DFT results

1. monoclinic CdMg₂Zn₂STe₄ (space group Cm): r2SCAN formation energy -0.8 eV per atom
2. monoclinic Y₂ScCu₃O₆ (space group C2/m): WC (remark: doubtful: it includes the strain energy of another functional's geometry) formation energy -2.4 eV per atom
3. triclinic AgInTeSe (space group P1): BEEF-vdW formation energy -0.2 eV per atom
4. Fr2CsScF6 (space group I4/m): r2SCAN+SOC formation energy -3.5 eV per atom
5. tetragonal AuAlS₂ (space group P4₂/m): r2SCAN+rVV10 (remark: doubtful: it includes the strain energy of another functional's geometry) formation energy -0.8 eV per atom
6. BaSr2ZnTe4 (space group P2/m): MACE-MPA-0 (machine-learned potential) formation energy -1.2 eV per atom
7. Pb4SnSe5 (space group C2/m): vdW-DF3-opt2 (remark: doubtful: it includes the strain energy of another functional's geometry) formation energy -0.5 eV per atom
8. cubic PbNbO₃ (space group Pm3̄m): HSE06 formation energy -2.0 eV per atom
9. triclinic Ge₄RuP₄ (space group P1): LDA (remark: doubtful: it includes the strain energy of another functional's geometry) formation energy -0.3 eV per atom
10. orthorhombic ScSi (space group Pnma): PBEsol formation energy -0.9 eV per atom
11. orthorhombic WMnO₄ (space group Cmmm): r2SCAN formation energy -2.2 eV per atom [experiment: WMnO4 (P2/c): formation enthalpy = -1305.4 kJ/mol, or -2.2549 eV/atom (298 K)]
12. orthorhombic HfTi₂Fe₆Sn₃ (space group Immm): PET-OMat-S (machine-learned potential) formation energy -0.3 eV per atom
13. RuPt2CuAl2 (space group P-4m2): HSE06 formation energy -0.3 eV per atom
14. rhombohedral Sc₂LiCuO₄ (space group R3̄m), periodic 1/1 multilayer: revTPSS (remark: doubtful: it includes the strain energy of another functional's geometry) formation energy -2.6 eV per atom
15. trigonal K₂LiIrH₆ (space group P3̄m1): MACE-MPA-0 (machine-learned potential) formation energy -0.5 eV per atom
16. SrAu2CuGe (space group Imm2): PBEsol formation energy -0.4 eV per atom
17. AlB2-type YB₂: r2SCAN formation energy -0.6 eV per atom
18. SnZn4Se5 (space group Imm2): LDA (remark: doubtful: it includes the strain energy of another functional's geometry) formation energy -0.5 eV per atom
19. cubic MgHfPd₂ (space group Fm3̄m): HSE06 formation energy -0.8 eV per atom
20. Ba4SbTe2I (space group I4/mmm): r2SCAN formation energy -1.9 eV per atom
21. VPt2 (space group Cmcm): r2SCAN+SOC formation energy -0.5 eV per atom [experiment: VPt2 (Immm): formation enthalpy = -111.6 kJ/mol (direct synthesis calorimetry at 1473 K)]
22. monoclinic Hf₂SnSSe₅ (space group Cm): vdW-DF2 formation energy -1.0 eV per atom
23. orthorhombic Ni₉FeSn₂ (space group Immm): LDA (remark: doubtful: it includes the strain energy of another functional's geometry) formation energy -0.1 eV per atom
24. rhombohedral Ga₈PAs₅Sb₂ (space group R3m): PBEsol formation energy -0.2 eV per atom
25. Sc3VN4 (space group Cmmm): r2SCAN formation energy -1.9 eV per atom
26. HfAu2Mg (space group P4/mmm): r2SCAN formation energy -0.5 eV per atom
27. cubic Ti₆Ga₂O (space group Fm3̄m): LDA (remark: doubtful: it includes the strain energy of another functional's geometry) formation energy -1.0 eV per atom
28. monoclinic Sr₂In₂O₅ (space group C2/m): optB88-vdW (remark: doubtful: it includes the strain energy of another functional's geometry) formation energy -2.3 eV per atom
29. Cr3Ru (space group Immm): RPA@r2SCAN formation energy 0.1 eV per atom
30. orthorhombic ordered Ba₀.₅Sr₀.₅Cu₂ (space group Immm): r2SCAN formation energy 0.0 eV per atom
31. hexagonal BaMgAs₂ (space group P6̄m2): PBEsol formation energy -0.7 eV per atom
32. tetragonal Mg₄Au₃Ga (space group P4/mmm): HSE06 formation energy -0.5 eV per atom